Formula  Symmetry  Case  observed  Method  Remark  Result
HfZrNi2Al2  P-62m  -  -  PET-OMat-S (machine-learned potential)  -  bulk modulus 133 GPa
NaVSeO4  P-3m1  -  -  PBE+U  -  maximum atom-resolved spin moment 2.700 μ_B
Li2TaAsO6  R3  -  -  MACE-MPA-0 (machine-learned potential)  -  wavenumber of the lowest-lying optical phonon at the Brillouin zone centre (negative if imaginary) 173.1 cm^-1
Pt3PdGe2Si2  Pm  -  -  LDA  -  DOS within ~0.2 eV of E_F 0.248 states/eV per atom
Ti3Ta2Nb2N7  R3m  at p = 6 GPa  -  rSCAN  -  cell volume per atom 10 Å³ per atom
TiNbN2  C2/m  -  -  MACE-MPA-0 (machine-learned potential)  -  bulk modulus 282 GPa
carborundum  P-6m2  -  SiC (3C (zinc blende), F-43m): highest zone-centre phonon = 797.5 cm⁻¹ (292 K, FTIR reflectance)  LDA  without LO-TO splitting  maximum zone-center phonon frequency (no LO-TO splitting) 1025 cm^-1
AuCu3Sn4  C2/m  +1.6% (001) biaxial strain  -  rev-vdW-DF2  -  DOS within ~0.2 eV of E_F 0.327 states/eV per atom